Simulation summary

PdV [Pmma] by mBEEF => mean atomic volume 13.7 Å³/atom
NiAs-type SnIr [P6_3/mmc], pressure: 6 GPa by DFT-HSE06 => N(E) within ~0.2 eV of E_F 0.278 states/eV per atom, Fermi-surface average of v_F 10.84 10⁵ m/s
Al4GaPdSc [P4/mmm] by DFT-PBEsol => bulk modulus 101 GPa
TaAg3SSe3 [R3m], -0.75% (0001) biaxial strain by rev-vdW-DF2 => mean atomic volume 29.3 Å³/atom
KHBr2 [I4/mcm] by DFT-r2SCAN => formation enthalpy -1.24 eV per atom
Ca3Zn2Ga [P4/mmm], -1% biaxial strain in the (100) plane by HISS => N(E) within ~0.2 eV of E_F 0.470 states/eV per atom
ZrC2 [P6/mmm] by N12-SX => N(E) within ~0.2 eV of E_F 0.237 states/eV per atom, Fermi-surface average of v_F 10.02 10⁵ m/s
BeRb3KP2 [R3m] by DFT-r2SCAN => average electron effective mass 0.33 m0
K3FrF4 [Cmmm] by DFT-HSE06 => formation enthalpy -2.70 eV per atom
B5N3Sb2 [Imm2] by PET-OMAD-S (machine-learned potential) => formation enthalpy -0.07 eV per atom
BiAgSr [P6_3/mmc] by DFT-PBEsol => mean atomic volume 29.0 Å³/atom; vs experiment: volume 29.10 Å³/atom (diffraction)
Na2ThP2 [P-3m1], +4.5% uniaxial strain along [0001], other dimensions held by DFT-PBEsol => min. optical phonon freq. at Γ (imag. as negative) 118.4 1/cm, relative permittivity ε_r (electronic contribution, averaged over directions) 9.690, zero-frequency electronic refractive index (directional average) 3.113
VOCl2Br [C2/m] by rVV10 (remark: doubtful) => average electron effective mass 2.24 m0
TiAu2 [P4/nmm] by OFR2 => N(E) within ~0.2 eV of E_F 0.448 states/eV per atom
MgCd4Te5 [Imm2] by DFT-r2SCAN => directionally averaged hole effective mass (harmonic mean) 0.302 m0
NOClF4 [I4cm], pressure: 4.5 GPa by rVV10 => mean atomic volume 12.5 Å³/atom